DFT results

With revPBE+U, we obtain for O9Sr3Ti2Zr in P4/mmm (under 8 GPa) a theoretical band gap of 2.3 eV. With PET-OMat-S (machine-learned potential), we obtain for hexagonal NW in P-6m2 a lowest optical phonon at the zone centre (negative if imaginary) of 324.6 cm⁻¹. With PET-OMat-S (machine-learned potential), we obtain for Ga2PAs in P3m1 (P3m1 order with 17% unlike pairs) a volume of 22 Å³/atom. With r2SCAN+rVV10, we obtain for rutile CoF2 ((001) biaxial strain, ε = -0.8%) a magnetic moment of 1.0 μB/atom. With LDA, we obtain for 4H-Ge (remark: without LO-TO splitting) a highest zone-center phonon of 296 cm-1. In experiments on Ge (Fd-3m), the highest zone-centre phonon is 301 cm⁻¹ (Raman spectroscopy). Calculations on a nanosheet of GeSc2Te4 with PBEsol yield a mean distance to the nearest neighbour of 2.862 Å, a height between the outermost atoms of 10.28 Å, a lattice constant a of 4.102 Å and a mean distance from the Sc site to its 6 nearest neighbours of 2.922 Å. With PBE, we obtain for Ba3O9SnTi2 in P4/mmm ((100) biaxial strain, ε = +1.6%) a lattice constant c of 12.39 Å, a density of 6.168 g/cm³, a mean distance to the nearest neighbour of 2.191 Å, a shortest distance from Ba to its first shell of neighbours of 2.849 Å, a longest distance from Ba to its first shell of neighbours of 2.996 Å and a strain normal to the (100) plane of -1.051 %. Calculations on beta-GaN with PBE yield a lattice constant a of 4.550 Å, a density of 5.905 g/cm³ and a mean distance to the nearest neighbour of 1.970 Å. Measurements on GaN (F-43m) find a = 4.52 Å (3C, 298 K) and a density of 6.095 g/cm³ (zincblende). Calculations on Al2AsInSr in P3m1 with r2SCAN yield a theoretical band gap of 0.0 eV. Calculations on SSeSn in C2 with LDA yield a formation energy of -0.4 eV/atom. Calculations on CaO6PbRuZr in F-43m with PBEsol yield a magnetic moment of 0.2 μB/atom. With PBE, we obtain for TiMoC in P31m (on the lattice of HfMoC) a density of states within about 0.2 eV of the Fermi level of 0.702 states/eV per atom. With PBE, we obtain for inverse Heusler CoMn2Si (remark: doubtful) a density of states within about 0.2 eV of the Fermi level of 0.753 states/eV per atom, a mean Fermi velocity of 1.369 10⁵ m/s, a spin polarisation near the Fermi level of 99.46 % and a largest spin moment on one atom of 2.619 μB. Calculations on T-CuLa2O4 in I4/mmm with PBEsol yield a density of states within about 0.2 eV of the Fermi level of 0.168 states/eV per atom. With r2SCAN, we obtain for PtS4Ta in P2/m (under 1 GPa) a density of states within about 0.2 eV of the Fermi level of 0.533 states/eV per atom. With PBE+D3(BJ), we obtain for ordered W0.5Mo0.5S2 in P-6m2 ((0001) biaxial strain, ε = +0.75%) a strain normal to the (0001) plane of -0.242 %. With LAK, we obtain for insizwaite (Bi2Pt) a volume of 28 Å³/atom. Experiment gives Bi2Pt (Pa-3) a volume of 25.08 Å³/atom (diffraction). With SevenNet-0 (machine-learned potential), we obtain for Cs2Ga2SO3 in R-3m a bulk modulus of 57 GPa. With HSE06, we obtain for CdPbSSe in R3m ((0001) biaxial strain, ε = +0.8%) a theoretical smallest direct gap of 1.376 eV. With PBEsol, we obtain for NaCrO2 in C2/m a largest spin moment on one atom of 2.933 μB. With PBE, we obtain for a nanosheet of Bi2GeSe2Te2 (uniaxially strained in-plane by -2%, normal to a shortest lattice vector) a mean distance to the nearest neighbour of 2.935 Å, a height between the outermost atoms of 10.94 Å, a shortest distance from Se to its first shell of neighbours of 2.885 Å, a longest distance from Se to its first shell of neighbours of 3.283 Å and a transverse strain in the plane of 0.350 %. Calculations on MoGeSi in I4mm (+2.4% biaxial strain in the (001) plane, other dimensions held) with RPBE (remark: doubtful: the average over energy may be far from the value at the Fermi level itself, and can even change the other way) yield a density of states within about 0.2 eV of the Fermi level of 0.148 states/eV per atom. Calculations on ordered PbSe0.5Te0.5 in R3m with SevenNet-l3i5 (machine-learned potential) (remark: without LO-TO splitting) yield a highest zone-center phonon of 138 cm-1. Calculations on GeTa in P6_3/mmc with PET-MAD-S 1.6 (machine-learned potential) (remark: without LO-TO splitting) yield a highest zone-center phonon of 311 cm-1.